Calculations on double perovskite Ba2MgO6W with G0W0@r2SCAN (with r2SCAN's spin-orbit coupling added) yield a smallest direct bandgap in single-shot GW (G₀W₀) with spin–orbit effects of 4.83 eV and a calculated energy difference between the lowest direct and fundamental quasiparticle gaps (G₀W₀ including spin–orbit coupling) of 0.07 eV.
With r²SCAN, we obtain for SbSe4U in #12 an enthalpy of formation of -0.89 eV per atom.
Calculations on the (10-17) surface of Nd5Se4 in R-3m with r²SCAN (remark: perhaps lowered by a distortion) yield a surface energy of 0.54 J m-2.
With r²SCAN, we obtain for CdMg4Se5 in #156 a shear modulus μ of 17 GPa and a Young's modulus of 45 GPa.
Calculations on Bi4Mn3O12Sc in #5 with r²SCAN yield a shear modulus μ of 59 GPa and a Young's modulus of 148 GPa.
With RPBE, we obtain for the (0001) surface plane of BLaPtRh3 in #191 (remark: on the LaPt2 side of (0001), next to La and Pt) an activation barrier Ea for O2(ads) dissociation calculated with the RPBE functional of 0.04 eV, an ETS for O2 dissociation in RPBE of -1.93 eV and an E_ads(dissociated O2, adjacent fragments, RPBE) of -3.49 eV.
With r2SCAN+rVV10, we obtain for CuNaTe in #194 a B0 of 39 GPa.
Calculations on As2Cu in #15 with r²SCAN yield a B0 of 69 GPa.
Calculations on CaLi2O4Si in #121 with r²SCAN yield a volume per atom of 10.2 A^3/atom. In experiments on it, the volume is 10.33 Å³/atom (diffraction).
With G0W0@r2SCAN, we obtain for GeO4Sn in #109 a calculated direct–fundamental quasiparticle gap difference (G₀W₀, electron–hole interaction neglected) of 0.00 eV.
With r2SCAN+U, we obtain for the (011) surface plane of MgO5V2 in #63 (on: anion) a ΔE_H* (anion site) of -0.72 eV.
Calculations on Ag8BiMg16Ga7Te32 in I-42m with HSEsol yield a volume per atom of 31.8 A^3/atom.
With r2SCAN+D4, we obtain for the (100) surface plane of AlC3La3 in #51 a surface energy of 1.29 J m-2.
With r²SCAN, we obtain for AsMo2Ni in #12 a volume per atom of 14.0 A^3/atom.
With r²SCAN, we obtain for the (101) surface plane of AgAlMg in #38 a surface energy of 0.99 J m-2.
With r2SCAN+rVV10, we obtain for AgInMgSe3 in #81 a net magnetization of 0.00 Bohr magnetons per atom.